## Ga3P2Sb in Imm2
GW (G0W0@PBE) results
theoretical band gap E<sub>g</sub>: 1.2 eV
experimental value: Ga3P2Sb (alloy, F-43m): band gap 1.7 eV (film, spectroscopic ellipsometry)

## Li2Be2CSe in P4mm
PBE+D3 results
theoretical band gap E<sub>g</sub>: 1.2 eV

## trigonal magnesium antimonide, -2.25% biaxial strain in the (0001) plane
LDA results
theoretical band gap E<sub>g</sub>: 0.2 eV
experimental value: unstrained Mg3Sb2 (P-3m1): band gap 0.8 eV

## YZnGaO4 in R3m, +1.6% biaxial strain in the (10-10) plane
PBEsol results
theoretical band gap E<sub>g</sub>: 2.3 eV

## Ga<sub>2</sub>AlInAsBi<sub>3</sub> in Cm
r2SCAN results
theoretical band gap E<sub>g</sub>: 0.0 eV

## PbBrI in P3m1, -0.8% biaxial strain in the (0001) plane
GW (G0W0@PBE) results
theoretical band gap E<sub>g</sub>: 3.4 eV

## Ba2TiZrO6 in P4/mmm, on the lattice of Ba2HfZrO6
r2SCAN results
theoretical band gap E<sub>g</sub>: 2.1 eV
experimental value: unstrained Ba2TiZrO6 (alloy, Pm-3m): band gap 3.3 eV (diffuse reflectance)

## La<sub>4</sub>LuSc<sub>3</sub>O<sub>12</sub> in P-1, +1.5% shear strain between [010] and [100]
PBE0 results
theoretical band gap E<sub>g</sub>: 6.6 eV

## YMg<sub>3</sub> in Fm-3m, at 3 GPa
r2SCAN results
theoretical band gap E<sub>g</sub>: 0.0 eV

## Ge5Si3 in R3m
B3LYP results
theoretical band gap E<sub>g</sub>: 1.5 eV

## rock salt silver chloride in Fm-3m, started as rocksalt
PBE results
theoretical band gap E<sub>g</sub>: 0.9 eV
experimental value: band gap 3.2 eV (298 K)

## rock-salt YN in Fm-3m, -0.8% biaxial strain in the (001) plane
r2SCAN results
theoretical band gap E<sub>g</sub>: 0.5 eV
experimental value: unstrained YN (Fm-3m): band gap 1.5 eV

## Cs<sub>4</sub>HfTiCl<sub>12</sub> in R-3m
PBE results
theoretical band gap E<sub>g</sub>: 2.4 eV

## BaCa<sub>2</sub>S<sub>3</sub> in P-3m1
GW (G0W0@PBE) results
theoretical band gap E<sub>g</sub>: 3.4 eV

## TaVS<sub>2</sub>Se<sub>2</sub> in P3m1, at 1.5 GPa
PBE+D3(BJ) results
theoretical band gap E<sub>g</sub>: 0.0 eV

## RhPtAl<sub>2</sub> in P4/mmm
r2SCAN results
theoretical band gap E<sub>g</sub>: 0.0 eV